First-principles data

With DFT-PBEsol, we obtain for monoclinic SnIn2PdCu5Sb (space group Pm) a theoretical band gap of 0.0 eV. With HSE03, we obtain for the tetragonal Sn4Ni (100) surface (space group P4/nbm) (d_slab = 9.4 Å) a theoretical band gap of 0.0 eV. With DFT-HSE06, we obtain for the rhombohedral Ga2CuAu4Sr (10-10) surface (space group R-3m) (d_slab = 3.8 Å) a theoretical band gap of 0.0 eV. With DFT-HSE06, we obtain for the (11-20) surface of LiBaInCl6 (space group P312) (13.1 Å film) a theoretical band gap of 4.4 eV. With HISS, we obtain for monoclinic AlGa4BN4Sb2 (space group Cm) a theoretical band gap of 0.0 eV. With vdW-DF-cx, we obtain for orthorhombic AlGaZn2Ca (space group Imm2) a theoretical band gap of 0.0 eV. With GAM, we obtain for tetragonal SnSc2 (space group P4/nmm) a theoretical band gap of 0.0 eV. With HSE06+D3(BJ), we obtain for a sheet of PtSe4 (space group P21/c) (1 layer) (remark: doubtful) a theoretical band gap of 0.4 eV. Calculations on monoclinic Pd5Se4 (space group P21/c) with DFT-HSE06 yield a theoretical band gap of 0.0 eV. With evGW0@PBEsol, we obtain for TaSe2H (space group Cm) a theoretical band gap of 2.5 eV. With HSE03, we obtain for the tetragonal Nb5Se4 (110) surface (space group I4/m) (d_slab = 13.9 Å) a theoretical band gap of 0.0 eV. In experiments on bulk Nb5Se4 (I4/m), the band gap is 0 eV (a metal, no gap). Calculations on tetragonal SnInCo (space group P4/mbm) with vdW-DF3-opt2 yield a theoretical band gap of 0.0 eV.